RuIrO5 (ruthenium iridium oxide) in Pmn21, No. 31 by r²SCAN+rVV10 => volume 11.3 Å³ per atom
RhIr2S5 in P-1 by r²SCAN+rVV10 => volume 15.7 Å³ per atom
Sc3In2N5 in C2/m by r2SCAN => volume 11.9 Å³ per atom
Ti2V3P5 (titanium vanadium phosphide) in R-3m, No. 166 by r²SCAN+rVV10 => volume 14.7 Å³ per atom
Zr4Y4O5N4I6 in I-4m2, No. 119 by r²SCAN+rVV10 => volume 21.4 Å³ per atom
Mg-Pt-Sn compound MgPtSn2 in Cmce, No. 64 by r2SCAN => volume 22.1 Å³ per atom
GeW2O7 in P21 by r²SCAN+U+rVV10 => volume 11.0 Å³ per atom
Zn3NiS5 in Cmc21 by r²SCAN+rVV10 => volume 18.1 Å³ per atom
Ti4Ni3Sn4 in P-43m by r2SCAN => volume 18.2 Å³ per atom
GdCo4B in P6/mmm by r2SCAN => volume 12.4 Å³ per atom
VTaSbTe6 in P-1, No. 2 by r²SCAN+rVV10 => volume 30.0 Å³ per atom
TaNiP (tantalum nickel phosphide) in P-62m, No. 189 by r2SCAN => volume 12.8 Å³ per atom
Sc2SrSiO6 in Pnma, No. 62 by r2SCAN => volume 12.0 Å³ per atom
CdAlSbSe in Cc by r²SCAN+rVV10 => volume 28.4 Å³ per atom
C3HBN in P-3m1, No. 164 by r²SCAN+rVV10 => volume 7.9 Å³ per atom
ZrVO3 in R-3 by r²SCAN+U => volume 11.9 Å³ per atom
W3SiN6 in P-3m1, No. 164 by r2SCAN => volume 10.1 Å³ per atom
HgTa4O11 (mercury tantalum oxide) in C2/c, No. 15 by r²SCANh => volume 12.3 Å³ per atom
NiBi2SiS6 in P21/c, No. 14 by r²SCAN+rVV10 => volume 22.0 Å³ per atom
WO2 (tungsten oxide) in Pnma, No. 62 by r2SCAN => volume 10.9 Å³ per atom [experiment: WO2 (P21/c): volume = 11.09 Å³/atom (diffraction)]
YGa3Ge (yttrium gallium germanide) in P21/m, No. 11 by r2SCAN => volume 20.4 Å³ per atom
MgBeO2 in R-3m by r2SCAN => volume 10.6 Å³ per atom
Ta5B4 (tantalum boride) in P6/mmm, No. 191, treated as non-magnetic by r2SCAN => volume 12.0 Å³ per atom
CaCO3 in P-1 by r2SCAN => volume 12.0 Å³ per atom [experiment: volume = 12.03 Å³/atom (295 K, diffraction)]
MoMn2C (molybdenum manganese carbide) in C2221, No. 20 by r2SCAN => volume 12.0 Å³ per atom
MnFeNi2B2 (manganese iron nickel boride) in P-42m, No. 111 by PBEsol => volume 8.6 Å³ per atom
ZrSn2O6 (zirconium tin oxide) in Pca21, No. 29 by r²SCAN+rVV10 => volume 12.0 Å³ per atom
Mn-Fe-Pd compound MnFe2Pd in Immm, No. 71 by r2SCAN => volume 13.5 Å³ per atom
Mg-Mo-Co compound MgMoCo in F-43m, No. 216 by r2SCAN => volume 15.7 Å³ per atom
SiAs4O12 in Cmmm by r2SCAN => volume 9.2 Å³ per atom
Sc-Ru-Au compound ScRu3Au in P21/c, No. 14 by r2SCAN => volume 15.7 Å³ per atom
CuCo2O4 in I41/amd by r2SCAN => volume 9.2 Å³ per atom